Computed values

[GW (G0W0@LDA)] HfZrS₄ in No. 164: calculated band gap = 1.61 eV
[DFT (r2SCAN)] HfNbTi₂Si₄ in No. 47: maximum first-shell bond length around niobium = 3.003 Å
[DFT (PBEsol)] MnFe₂Ni₃ in No. 123, -0.5% biaxial strain in the (001) plane: lattice parameter a = 2.440 Å, lattice parameter c = 10.75 Å, crystallographic density Dx = 8.892 g/cm3, mean NN distance = 2.440 Å, shortest bond length from Fe to its first coordination sphere = 2.440 Å, maximum first-shell bond length around iron = 2.507 Å
[DFT (PBEsol)] Li₂V₂O₃Te₃ in No. 146, on the lattice of Li2Nb2O3Te3: magnetic moment per atom = 0.35 μ_B/atom
[DFT (r2SCAN)] Cs₄Fe₃NiF₁₂ in No. 229: calculated Eg sampled on the k-grid (possibly larger than the full-zone gap, set to 0 when less than 0.1 eV) = 0.46 eV
[DFT (PBE)] Sc₂AlN₃ in No. 139: lattice parameter a = 3.125 Å, lattice parameter c = 13.07 Å, crystallographic density Dx = 4.135 g/cm3, mean NN distance = 2.103 Å, shortest bond length from N to its first coordination sphere = 2.083 Å, maximum first-shell bond length around nitrogen = 2.327 Å
[DFT (PBE)] Li₂PdPbO₄ in No. 119: average volume per atom = 11.8 Å³ per atom
[GFN1-xTB (tight binding)] h-BN in P63/mmc: average volume per atom = 9.2 Å³ per atom [experimental value: volume = 9.04 Å³/atom (diffraction)]
[DFT (PBE)] Ta6O in C2/m: density of states within about 0.2 eV of the Fermi energy = 0.520 states/eV per atom
[SevenNet-l3i5 (machine-learned potential)] HfSnN₂F₂ in No. 115 (remark: without LO-TO splitting): highest optical phonon frequency at Γ = 609 cm^-1
[EAM (force field)] W₃Ti₂ in No. 12 (remark: without LO-TO splitting): highest optical phonon frequency at Γ = 294 cm^-1
[DFT (LDA)] TaCo₂ in No. 227, +1% biaxial strain in the (111) plane: calculated band gap = 0.00 eV
[DFT (PBE)] InCrO3 in Pna21, spins alternating (001) planes: crystallographic density Dx = 6.582 g/cm3, mean NN distance = 2.023 Å
[DFT (PBEsol)] NbV₃O₈ in No. 65, +3.38% shear strain between [001] and [010]: mean NN distance = 1.929 Å, shortest bond length from V to its first coordination sphere = 1.900 Å, maximum first-shell bond length around vanadium = 1.968 Å
[PET-MAD-S 1.6 (machine-learned potential)] Ga2NP in P-4m2, -1.2% uniaxial strain along [100]: frequency of the lowest Γ-point optical mode (negative values denote imaginary frequencies) = 135.2 cm^-1
[DFT (LDA)] InGaN₂ in No. 156, +1.2% uniaxial strain along [0001]: calculated Eg^dir = 0.271 eV [experimental value: In0.5Ga0.5N (alloy, wurtzite, P63mc): band gap = 1.75 eV (film, 295 K, optical absorption)]
[DFT (PBEsol)] fluoroperovskite CsCaF₃: lattice parameter a = 4.491 Å, crystallographic density Dx = 4.216 g/cm3, mean NN distance = 2.432 Å [experimental value: a = 4.524 Å (cubic perovskite)]
[PW91] NbCrSi in No. 156: density of states within about 0.2 eV of the Fermi energy = 0.874 states/eV per atom, Fermi velocity averaged over the Fermi surface = 3.297 10⁵ m/s
[AM05] RuFe₃C₄ in No. 146, -0.75% biaxial strain in the (11-20) plane: calculated Eg^dir = 0.464 eV
[DFT (PBEsol)] Fe₅Co₃ in No. 229, +1.6% biaxial strain in the (001) plane: density of states within about 0.2 eV of the Fermi energy = 0.484 states/eV per atom, spin polarization near EF = -34.84 %, maximum local spin moment = 2.662 μB, energy relative to the unstrained structure = 5.176 meV/atom, average in-plane stress (σxx + σyy)/2 (tensile > 0) = 4.901 GPa
[optB88-vdW] SrVBi2 in I4/mmm: density of states within about 0.2 eV of the Fermi energy = 0.545 states/eV per atom, spin polarization near EF = 45.45 %, maximum local spin moment = 2.550 μB
[PET-MAD-S 1.6 (machine-learned potential)] ZrTi₂NbN₄ in No. 65: average volume per atom = 10.6 Å³ per atom
[DFT (LDA)] 3R-MoS₂ in No. 160, +2% uniaxial strain along [0001], other dimensions held: energy relative to the unstrained structure = 1.182 meV/atom, uniaxial stress (+ tensile, − compressive) = 1.056 GPa
[WC] RuIr₅ in No. 12: density of states within about 0.2 eV of the Fermi energy = 0.865 states/eV per atom